DFT results

Crystal  Symmetry  Case  Theory  Remark  Result  observed
BaRhAg2  R-3m  -  HSE03+SOC  -  D(E) averaged from about 0.2 eV below to about 0.2 eV above EF 0.425 states/eV per atom; average Fermi velocity 5.778 10⁵ m/s  -
MgYPdAu  #216  -  DFT-PBEsol  -  D(E) averaged from about 0.2 eV below to about 0.2 eV above EF 0.563 states/eV per atom; average Fermi velocity 6.844 10⁵ m/s; Voigt–Reuss–Hill shear modulus 21.11 GPa; Hill Young's modulus EH 59.07 GPa; C11 126.8 GPa; C12 82.58 GPa  -
B5N3PAs  Imm2  +0.75% shear strain between [001] and [100]  GFN1-xTB (tight binding)  -  minimum optical phonon frequency ω_min at the Γ point (imaginary modes negative) 169.4 1/cm  -
LaIr2B2  #70  -  TM  -  D(E) averaged from about 0.2 eV below to about 0.2 eV above EF 0.433 states/eV per atom  -
scandium vanadate (ScVO4)  #13  -  r²SCANh  -  computed minimum direct band gap 3.242 eV  ScVO4 (I41/amd): optical gap = 3.49 eV (77 K, lowest band of the luminescence excitation spectrum)
ZnIn2GeN4  #121  -  PET-MAD-S 1.6+D3(BJ) (machine-learned potential)  -  cell volume per atom 13 Å³ per atom  -
ordered Zn0.5Cd0.5Se  #115  -  DFT-PBEsol  -  maximum zone-centre phonon frequency ω_max of the modelled cell 201.2 1/cm; alloy formation enthalpy from the F-43m parent compounds ZnSe and CdSe 13.14 meV per atom  -
CdPt5As  #123  with the lattice vectors of CdPt5P  hybrid DFT (HSE06)  without LO-TO splitting  highest Γ-point phonon frequency 257 1/cm  -
ordered Mg0.5Zn0.5O  #186  9 GPa  DSH  -  computed E_gap 5.1 eV  Mg0.5Zn0.5O (alloy): band gap = 4.5 eV (film)
Al4AsTe3  #139  -  DFT (r2SCAN)  -  cell volume per atom 23 Å³ per atom  -
RbNaMg2P2  #99  -  r²SCAN+D4  -  electron band mass 0.24 m_0  -
In2Ga2AlN5  #44  -  HISS  -  computed E_gap 2.5 eV  -
Ca2PtO4  #65  -  DFT (LDA)  doubtful: it includes the strain energy of another functional's geometry  formation energy -2.4 eV atom⁻¹  -
SrRhSn  #129  uniaxially strained by +2% along [110]  hybrid DFT (HSE06)  -  D(E) averaged from about 0.2 eV below to about 0.2 eV above EF 0.594 states/eV per atom; energy difference ΔE with respect to the unstrained lattice 4.004 meV per atom; longitudinal stress in uniaxial tension (+) or compression (−) 2.077 GPa  -
CoAsO4  #12  +2.4% biaxial strain parallel to (100)  MACE-MPA-0+D3(BJ) (machine-learned potential)  without LO-TO splitting  highest Γ-point phonon frequency 569 1/cm  -
HfTaN2  I41/amd  -  r²SCAN+rVV10  -  D(E) averaged from about 0.2 eV below to about 0.2 eV above EF 0.372 states/eV per atom  -
NaInGeF6  P312  -  PET-MAD-S 1.6 (machine-learned potential)  -  C44 8.01 GPa; isotropic Poisson ratio (VRH) 0.386; vL (polycrystal) 3.150 km/s; vt (polycrystal) 1.359 km/s; Debye temperature ΘD from the average sound velocity 177.4 K  -
Nb2Au3  #71  -  DFT (r2SCAN)  without LO-TO splitting  highest Γ-point phonon frequency 191 1/cm  -
Mn5Pb  Cmmm  -  DFT (LDA)  -  D(E) averaged from about 0.2 eV below to about 0.2 eV above EF 1.035 states/eV per atom; spin polarization P close to the Fermi level -4.50 %; largest local magnetic moment (spin contribution) 3.037 μ_B  -
Ti3BC3  P4/mmm  -  PET-OMAD-S (machine-learned potential)  -  cell volume per atom 10 Å³ per atom  -
NaCaLuH6  #174  10 GPa  PBEsol+D3(BJ)  without LO-TO splitting  highest Γ-point phonon frequency 1425 1/cm  -
SrCdSn  P63mc  -  DFT-PBEsol  -  minimum optical phonon frequency ω_min at the Γ point (imaginary modes negative) 71.78 1/cm  -
KRb3Pd2O4  #8  -  DFT (r2SCAN)  doubtful  mh* (harmonic average over directions) 1.860 m_0  -
LuSc2Co3C6  C2  -  DFT-PBEsol  -  cell volume per atom 11 Å³ per atom  -
Ca2AgZn  #123  -  DFT-PBEsol  -  cell volume per atom 24 Å³ per atom  -
tantalum diselenide (TaSe2)  #166  uniaxially strained by -0.75% along [11-20]  rVV10  -  cell volume per atom 23 Å³ per atom  unstrained TaSe2 (P63/mmc): volume = 21.75 Å³/atom (diffraction)
BaFeRhP2  I-4m2  -  AM05  -  formation energy -1.0 eV atom⁻¹  -
CaFe2Si2  #139  uniaxially strained by +2% along [100]  DFT-PBEsol  -  net magnetic moment μ 0.2 μB/atom  -
TaVTi4Ga2  #139  +2% biaxial strain parallel to (001)  DFT (r2SCAN)  -  cell volume per atom 16 Å³ per atom  -
Cs2AuCuSe2  #12  -  DD-r²SCANH  -  computed E_gap 3.2 eV  -
PtCoO2  #166  sheared by +1.5% between the [0001] and [11-20] axes  GAM  -  computed E_gap 0.0 eV  unstrained PtCoO2 (delafossite 3R, R-3m): band gap = 0 eV (metallic, no gap)
cubic lanthanum dihydride  -  +3% biaxial strain parallel to (110)  hybrid DFT (HSE06)  -  computed E_gap 0.0 eV  unstrained LaH2 (Fm-3m): band gap = 0 eV (metallic, no gap)